Benchmark for Be(H2PO2)2 (P41212)

Volume: measured: 11.45 Å³/atom (293 K, diffraction) | calculated: r2SCAN+rVV10 10.8 Å³/atom